OFR2 gives L21 Pd2ZrAl a lattice constant a of 6.396 Å. Measurements on Pd2ZrAl (Fm-3m) find a = 6.394 Å (polycrystal, powder X-ray diffraction).
PBE+D3 gives Ta4AlC3 MAX phase a lattice constant a of 3.078 Å and a lattice constant c of 24.473 Å. Measurements on it find a = 3.08, c = 23.7 Å (MAX phase).
r2SCAN+D3 predicts that C15 YFe2 has a lattice constant a of 7.316 Å. Experimentally, it has a = 7.363 Å.
revPBE gives CuB2O4 (I-42d) a lattice constant a of 11.668 Å and a lattice constant c of 5.733 Å. In the lab, it shows a = 11.484, c = 5.62 Å (tetragonal).
GGA-PBEsol gives K3NaSn3Se8 (P4/nbm) a lattice constant a of 8.087 Å and a lattice constant c of 13.697 Å.
r²SCAN gives defect chalcopyrite zinc gallium selenide (I-4) a lattice constant a of 5.569 Å and a lattice constant c of 10.929 Å. In the lab, it shows a = 5.496, c = 10.99 Å (thiogallate).
r2SCAN+D4 predicts that Na2B8O13 (P21/c) has a lattice constant a of 8.315 Å, a lattice constant b of 17.704 Å, a lattice constant c of 6.472 Å and a cell angle β of 98.37 degrees.
revPBE+D3 predicts that tetragonal cesium superoxide has a lattice constant a of 4.497 Å and a lattice constant c of 7.431 Å. Experimentally, CsO2 (I4/mmm) has a = 6.28 Å (tetragonal, powder X-ray diffraction).
BEEF-vdW predicts that ZnO (zinc(II) oxide) has a lattice constant a of 3.294 Å and a lattice constant c of 5.329 Å. Experimentally, ZnO (P63mc) has a = 3.249, c = 5.207 Å (wurtzite, 298 K, natural zincite).
vdW-DF2 predicts that tetragonal ADA (ADA) has a lattice constant a of 7.774 Å and a lattice constant c of 7.895 Å. In the lab, NH6AsO4 (I-42d) shows a = 7.679, c = 7.715 Å (tetragonal, paraelectric, 216 K).
optB86b-vdW predicts that D03 Fe3Ga (Fm-3m) has a lattice constant a of 5.708 Å. In experiments on Fe3Ga (Fm-3m), a = 5.812 Å.
GGA-PBEsol predicts that NiSO4 (nickel(II) sulfate) (Cmcm) has a lattice constant a of 5.144 Å, a lattice constant b of 7.836 Å and a lattice constant c of 6.251 Å. In the lab, it shows a = 5.155, b = 7.842, c = 6.338 Å (diffraction, on the paper's own axes).
BLYP gives TbB4 (P4/mbm) a lattice constant a of 7.165 Å and a lattice constant c of 4.076 Å. In experiments on it, a = 7.118, c = 4.029 Å (tetragonal).
B3LYP predicts that KV4O10 (Cmcm) has a lattice constant a of 3.622 Å, a lattice constant b of 11.521 Å and a lattice constant c of 20.263 Å. When it is measured, a = 3.678, b = 11.612, c = 18.633 Å (diffraction, on the paper's own axes).
HSE gives delafossite AgInO2 (R-3m) a lattice constant a of 3.295 Å and a lattice constant c of 18.890 Å. Measurements on it find a = 3.276, c = 18.875 Å (3-layer polytype, powder X-ray diffraction).
revTPSS gives Sc5Pb3 (P63/mcm) a lattice constant a of 8.487 Å and a lattice constant c of 6.122 Å. When Sc5Pb3 (P63/mcm) is measured, a = 8.467, c = 6.158 Å (diffraction).
RPBE gives bixbyite In2O3 (Ia-3) a lattice constant a of 10.381 Å. When In2O3 (Ia-3) is measured, a = 10.121 Å (cubic bixbyite, single crystal, melt-grown).
RPBE predicts that fluorite cadmium(II) fluoride has a lattice constant a of 5.574 Å. When it is measured, a = 5.39 Å (cF12).
r2SCANh gives beta-MnS (F-43m) a lattice constant a of 5.585 Å. In the lab, it shows a = 5.6 Å (zincblende, 298 K, red form).
B3LYP predicts that ScNi (Pm-3m) has a lattice constant a of 3.176 Å. In experiments on it, a = 3.171 Å (diffraction).
revTPSS gives LaAu (Pnma) a lattice constant a of 7.545 Å, a lattice constant b of 4.829 Å and a lattice constant c of 5.907 Å. In experiments on it, a = 7.605 Å (single crystal, 295 K, single-crystal X-ray diffraction, on the paper's own axes).
vdW-DF3-opt2 gives TiB (titanium monoboride) (Pnma) a lattice constant a of 6.083 Å, a lattice constant b of 3.041 Å and a lattice constant c of 4.540 Å. As measured, it has a = 6.12, b = 3.06, c = 4.56 Å (diffraction, on the paper's own axes).
HSE06+D3 gives wurtzite GaN (P63mc) a lattice constant a of 3.161 Å and a lattice constant c of 5.140 Å. In experiments on it, a = 3.189, c = 5.185 Å (wurtzite, 298 K).
r2SCAN+D3 predicts that Heusler Ru2MnSi (Fm-3m) has a lattice constant a of 5.859 Å. In experiments on it, a = 5.887 Å (powder).
optB88-vdW predicts that CsCl-type thallium(I) chloride has a lattice constant a of 3.841 Å. In experiments on it, a = 3.843 Å (CsCl type (B2)).
rev-vdW-DF2 predicts that B2 ScIr has a lattice constant a of 3.208 Å. Measurements on it find a = 3.205 Å (CsCl type).
BLYP predicts that rock-salt YbSe (Fm-3m) has a lattice constant a of 5.998 Å. As measured, it has a = 5.934 Å.
vdW-DF2 predicts that Cs2CdGe3Se8 (P212121) has a lattice constant a of 8.010 Å, a lattice constant b of 13.209 Å and a lattice constant c of 18.630 Å. In the lab, it shows a = 7.705, b = 12.682, c = 17.821 Å (293 K, diffraction, on the paper's own axes).
vdW-DF-cx predicts that PtCu3 (Pm-3m) has a lattice constant a of 3.681 Å. Experiment gives it a = 3.717 Å (cubic).
HSE06+D3 gives zircon-type yttrium orthovanadate a lattice constant a of 7.063 Å and a lattice constant c of 6.234 Å. When YVO4 (I41/amd) is measured, a = 7.123, c = 6.291 Å (zircon).
LAK gives rock-salt AgBr (Fm-3m) a lattice constant a of 5.939 Å. Experiment gives it a = 5.76 Å.
PBE0 predicts that GdPd3 (Pm-3m) has a lattice constant a of 4.123 Å. Experiment gives it a = 4.08 Å (diffraction).